Computed values

Compound	Symmetry	System	Method	Remark	Result	experiment
Al4P2AsSb	P-42m	-3.6% uniaxial deformation along [110]	r²SCAN	-	volume 22.7 Å3/atom	-
ZnS (zinc sulfide)	P63/mmc	-	GGA-PBEsol	-	calculated electronic band gap 0.27 eV	ZnS (β, F-43m): band gap 3.54 eV (300 K)
Mg3Zn4O7 (magnesium zinc oxide)	R3m	ordered, space group R3m, 43% unlike pairs	PBE+D3	-	relative energy vs. the R3m ordering with 29% heteroatomic pairs -2.517 meV per atom	-
CsCl-type CsBr	Pm-3m	-	TPSS	-	volume 42.1 Å3/atom	-
La3Ni2	R-3	-	BLYP	-	volume 26.8 Å3/atom	-
Mg-Ni-Ga compound MgNi2Ga	Fm-3m	-	GGA-PBEsol	-	volume 12.5 Å3/atom	-
KTaO3 (potassium tantalum oxide)	Pm-3m	+1.5% uniaxial deformation along [110]	WC	-	calculated electronic band gap 2.09 eV	KTaO3 (Pm-3m): band gap 3.5 eV (n-type)
Ge2Si	C2/m	+0.5% biaxial strain in the (010) plane	HSE06@PBE	-	calculated Eg (direct) 0.859 eV	-
RbNiRe2O8 (rubidium nickel rhenium oxide)	P-3	-	r²SCAN	-	calculated Eg sampled on the k-grid (possibly larger than the full-zone gap, set to 0 when less than 0.1 eV) 0.00 eV	-
Fe-Co compound FeCo3	Pm-3m	-	optB88-vdW	-	compression modulus 207 GPa	-
Cs4PF	Pmn21	+1.5% (001) biaxial strain	MACE-MPA-0 (machine-learned potential)	doubtful: it relaxed to a cell whose proportions differ from the given one's by over 8%	strain energy per atom 2.205 meV per atom; mean biaxial stress (tension positive) 0.447 GPa	-
NbN	Fm-3m	at 4.5 GPa	r²SCAN	-	volume 10.9 Å3/atom	NbN (Fm-3m) at ambient pressure: volume 10.52 Å³/atom (diffraction)
Ga2TeSe	P-6m2	+1% uniaxial deformation along [11-20]	HSE	-	calculated Eg (direct) 0.807 eV	GaTe0.5Se0.5 (alloy, monoclinic, C2/m): band gap 1.8 eV (nanostructure, photoluminescence)
TaMoSi2	R-3m	-	MS2	-	DOS near EF (about ±0.2 eV) 0.876 states/eV per atom; ⟨vF⟩ 3.757 10⁵ m/s	-
HfTiSe4	P21/m	P21/m order with 25% unlike pairs	GGA-PBE	-	volume 22.2 Å3/atom	-
Ru2Ni2GeSi	P-6m2	-	PET-OMat-S (machine-learned potential)	-	elastic constant C44 91.24 GPa	-
SbSe	P63/mmc	-	PET-OMat-S (machine-learned potential)	-	heat of formation 0.00 eV per atom	-
PbCdS2	P3m1	-	HSE	-	calculated Eg (direct) 2.576 eV	-
SiSn	P63mc	-	revTPSS	-	heat of formation 0.16 eV per atom	-
Ru-Co-Ni-Pt compound Ru2Co4NiPt	P2/m	+3% (010) biaxial strain	GGA-PBE	-	volume 12.9 Å3/atom	-
Ga4Se3S	P3m1	-	PBE+rVV10L	doubtful: it includes the strain energy of another functional's geometry	heat of formation -0.58 eV per atom	-
CSi3	P3m1	-	CHGNet 0.3.0 (machine-learned potential)	-	lowest zone-centre optic mode frequency (negative when imaginary) 137.6 cm⁻¹	-
IrCoNi2Si4	Pm	-	r²SCAN	doubtful: it includes the strain energy of another functional's geometry	heat of formation -0.53 eV per atom	-
CrMnSi2 (chromium manganese silicide)	Pmn21	-	PET-OMat-S (machine-learned potential)	-	Hill-averaged shear modulus GH 79.55 GPa; isotropic Young's modulus in the Voigt–Reuss–Hill (VRH) scheme 205.3 GPa	-
rutile TiO2	P42/mnm	+1.5% biaxial strain in the (001) plane	PET-OMat-S (machine-learned potential)	without LO-TO splitting	top zone-centre optical mode 742 cm⁻¹	unstrained TiO2 (rutile, P42/mnm): highest zone-centre phonon 826 cm⁻¹ (B2g, highest Raman-active mode)
AlBN2	P3m1	-3% (0001) biaxial strain	GGA-PBE	without LO-TO splitting	top zone-centre optical mode 1148 cm⁻¹	-
InGaAlP3 (indium gallium aluminum phosphide)	P3m1	-	PET-OMat-S (machine-learned potential)	-	elastic constant C44 35.36 GPa	-
Ti2P2As3I3	Cm	-	PBE+D3(BJ)	-	volume 24.3 Å3/atom	-
Na2Br3 (sodium bromide)	R-3c	-	GGA-PBEsol	-	volume 27.9 Å3/atom	-
SnSi4CGe4	R3m	under an applied pressure of 3 GPa	DFT-LDA	-	volume 19.2 Å3/atom	-
HfZrO4 (hafnium zirconium oxide)	P-4m2	-	BLYP	-	heat of formation -3.65 eV per atom	-
In5P4As	I-4m2	+0.75% (001) biaxial strain	PET-MAD-S 1.6+D3(BJ) (machine-learned potential)	-	volume 26.0 Å3/atom	-